## Ca2LaYIr2Zn2 [C2]
LDA results
remark: doubtful: it includes the strain energy of another functional's geometry
enthalpy of formation: -0.5 eV per atom

## Nb4Ru4C3N [#107]
PBEsol results
average DOS within approximately ±0.4 eV of the Fermi level: 0.663 states/eV per atom
arithmetic mean of the Voigt and Reuss shear moduli: 174.2 GPa
isotropic Young's modulus in the Voigt–Reuss–Hill (VRH) scheme: 438.2 GPa
frequency of the highest optical mode at Γ in the computed cell: 720.5 cm^-1
Poisson's ratio (Voigt–Reuss–Hill average): 0.257
speed of sound (longitudinal, polycrystalline): 7.473 km/s

## NpIrSn [#189], point defect Si_Sn, 1 in 9
PBEsol+SOC results
average DOS within approximately ±0.4 eV of the Fermi level: 1.784 states/eV per atom
total spin moment per cell: 26.11 μ_B
maximum local spin moment: 3.015 μ_B
maximum absolute site-resolved orbital moment m_orb: 2.990 μ_B

## ScZrZn2 [#225], (110) surface plane, 9.3 Å film
PBEsol results
average DOS within approximately ±0.2 eV of the Fermi level: 0.963 states/eV per atom

## cristobalite-type germanium dioxide [#92], (100) surface plane, 5.0 Å film
HSE06 results
surface energy σ: 0.5 J m⁻²

## Sc3Ru2PdIn3 [#189], (10-10) surface plane, 6.6 Å film
MS-PBEl results
workfunction: 3.6 eV

## Bi2OS2 [#72], point defect As_Bi, 1 in 12
PBEsol results
energy of substitution: 0.5 eV

## Pt2Ni3 [R-3m], Co substituting for Pt, 1 in 14
r2SCAN results
energy of substitution: 0.0 eV

## CsCl-type PtAl
r2SCAN results
cell parameter a: 3.066 Å
ρ: 12.80 g/cm3
mean nearest-neighbour distance: 2.655 Å
shortest nearest-neighbor distance: 2.655 Å
measured: PtAl (P213): density 12.8 g/cm³ (X-ray)

## silver thiophosphate [#31], point defect Co_Ag (site 2 of 2), 1 in 12
r2SCAN+rVV10 results
energy of substitution: 0.2 eV

## AuCoF6, sheet
vdW-DF-cx results
maximum local spin moment: 2.929 μ_B

## LaAu [#62]
r2SCAN results
average DOS within approximately ±0.2 eV of the Fermi level: 0.783 states/eV per atom

## SrMg2InGe [I4mm], (100) surface, 4.5 Å film
HSEsol results
workfunction: 3.1 eV

## Sc2Hf3N4 [P-3m1], (10-11) surface, 8.1 Å film
PBEsol results
average DOS within approximately ±0.2 eV of the Fermi level: 0.415 states/eV per atom

## MgSc2In [#47], (110) surface plane, 10.3 Å film
HSE06 results
workfunction: 3.9 eV

## Pd2Au5Ag [#55]
r2SCAN+rVV10 results
average DOS within approximately ±0.4 eV of the Fermi level: 0.329 states/eV per atom

## Ni2Ge3O8 [#12]
LDA results
computed energy band gap: 0.3 eV

## RuRh2Pt [#139], (100) surface plane, 7.6 Å film
PBEsol results
average DOS within approximately ±0.2 eV of the Fermi level: 1.694 states/eV per atom

## Mg7Sb [Fm-3m], Mn substituting for Mg (next to 12 Mg), 1 in 28
PET-OMat-S (machine-learned potential) results
energy of substitution: 0.5 eV

## Ca2Cu4AlGe3 [C222]
HSEsol results
average DOS within approximately ±0.4 eV of the Fermi level: 0.322 states/eV per atom

## FePd4Pt4 [C2/m]
PBEsol+DMFT results
computed energy band gap: 0.0 eV

## Y2CI2 [#164], neutral point defect V_C, 45-atom cell, from the pure elements
LDA results
remark: doubtful: it includes the strain energy of another functional's geometry
formation energy: 0.5 eV

## hexagonal zinc telluride [#186], point defect Fe_Zn, 25% Fe
BLYP results
remark: doubtful: the moment doesn't fit the electron count, so bands are partly filled on this k-mesh
total spin moment per cell: 3.888 μ_B
maximum local spin moment: 3.451 μ_B

## CdBi2S4 [#12]
r2SCAN results
ρ: 6.213 g/cm3
mean nearest-neighbour distance: 2.631 Å
cell parameter a: 13.15 Å
unit-cell parameter b: 3.994 Å
lattice constant c: 14.91 Å
lattice angle β of the conventional cell: 115.9 °
measured: a = 13.12, b = 3.986, c = 14.623 Å (single crystal, 296.2 K, single-crystal X-ray diffraction, on the paper's own axes)